C10H9NO3S (P-1): calculated and measured properties

Volume: calculated: r²SCAN+rVV10 10 Å³/atom | lab: 10.81 Å³/atom (296 K, diffraction)